Computed values

Calculations on B1 sodium bromide ((111) biaxial strain, ε = -1.5%) with PBE yield an elastic strain energy of 1.805 meV per atom and a mean in-plane normal stress in the tension-positive convention of -0.555 GPa.

Calculations on cubic sodium tetrathioantimonate (Na3SbS4) in I-43m (at 1 GPa) with r2SCAN yield an average volume per atom of 22.1 Å³ per atom. As measured, Na3SbS4 (P-421c) at ambient pressure has a volume of 23.39 Å³/atom (diffraction).